Simulation summary

- cubic Tb₃Pd₄In (Im3̄m): r2SCAN volume 20 Å^3/atom
- orthorhombic Th₂SbTe₅ (Amm2): PBEsol volume 30 Å^3/atom
- rhombohedral Li₃YF₆ (R3): r2SCAN volume 11 Å^3/atom
- LiPdSb (F-43m): r2SCAN+rVV10 volume 19 Å^3/atom
- orthorhombic KGe₂SiP₃ (Pmc2₁): r2SCAN+rVV10 volume 25 Å^3/atom
- trigonal ZnGe₂S₃ (P3m1): r2SCAN+rVV10 volume 21 Å^3/atom
- Li2CaTeI2 (I4/mmm): r2SCAN+rVV10 volume 29 Å^3/atom
- monoclinic Nb₂O₃Br₃ (C2): r2SCAN+rVV10 volume 21 Å^3/atom
- cubic Cu₄Zn₃Ge (Im3̄m): r2SCAN volume 13 Å^3/atom
- cubic K₂Pb₂O₃ (I2₁3): r2SCAN+rVV10 volume 21 Å^3/atom; vs lab value: volume = 21.31 Å³/atom (diffraction)
- rock-salt lead(II) selenide: r2SCAN+rVV10 volume 29 Å^3/atom; vs lab value: volume = 28.45 Å³/atom (120 K, diffraction)
- tetragonal Mg₂RhGe₂ (P4/mbm): r2SCAN volume 17 Å^3/atom
- tetragonal ordered CdSiSb₀.₄As₁.₆ (I4̄): r2SCAN volume 25 Å^3/atom
- rhombohedral LiCa₃AsO₆ (R3̄c): r2SCAN volume 11 Å^3/atom
- cubic Cs₄Te (Pm3̄m): r2SCAN+rVV10 volume 86 Å^3/atom
- monoclinic TlCaF₃ (C2/m): r2SCAN+rVV10 volume 17 Å^3/atom